Calculations on Ge<sub>2</sub>InGaTe<sub>5</sub> [R3m, No. 160] with LDA yield a density of states within about 0.2 eV of the Fermi level of 0.269 states/eV per atom.
Calculations on wüstite (FeO) (+0.8% biaxial strain in the (111) plane) with WC yield a density of states within about 0.2 eV of the Fermi level of 0.642 states/eV per atom, a mean Fermi velocity of 3.058 10⁵ m/s, a spin polarisation near the Fermi level of -91.19 % and a largest spin moment on one atom of 3.574 μB. In the lab, FeO (Fm-3m) shows an ordered moment of 4.03 μB (for Fe, for the composition Fe₀.₉₉O, at 8 K, by neutron diffraction, on a powder).
Calculations on NaCl-type HfC with PBE yield a density of states within about 0.2 eV of the Fermi level of 0.139 states/eV per atom.
With PBE, we obtain for body-centered cubic Mo a density of states within about 0.2 eV of the Fermi level of 0.639 states/eV per atom, a mean Fermi velocity of 7.756 10⁵ m/s, a shear modulus (Hill average) of 120.9 GPa, a Young's modulus (Hill average) of 313.7 GPa, an elastic constant C11 of 458.7 GPa and an elastic constant C12 of 156.5 GPa. Measurements on it find a shear modulus of 116 GPa (bcc), a Young's modulus of 329 GPa (fibre), a C11 of 441.6 GPa (single crystal) and a C12 of 167.6 GPa (single crystal, 300 K, adiabatic).
Calculations on Hg2SeTe [C2/m] with rev-vdW-DF2 yield a density of states within about 0.2 eV of the Fermi level of 0.460 states/eV per atom.
Calculations on PbSn [R-3m] (-3% biaxial strain in the (10-10) plane) with LDA yield a density of states within about 0.2 eV of the Fermi level of 0.487 states/eV per atom, a mean Fermi velocity of 14.32 10⁵ m/s and a mean in-plane stress, positive in tension of -1.368 GPa.
With PW91, we obtain for SiIn [I-4m2, No. 119] a density of states within about 0.2 eV of the Fermi level of 0.498 states/eV per atom and a mean Fermi velocity of 10.03 10⁵ m/s.
With PBE+D3(BJ), we obtain for HfReS<sub>2</sub>Se<sub>2</sub> [P3m1, No. 156] (+1.5% biaxial strain in the (0001) plane) a density of states within about 0.2 eV of the Fermi level of 0.515 states/eV per atom, an energy relative to the unstrained cell of 5.754 meV/atom and a mean in-plane stress, positive in tension of 3.100 GPa.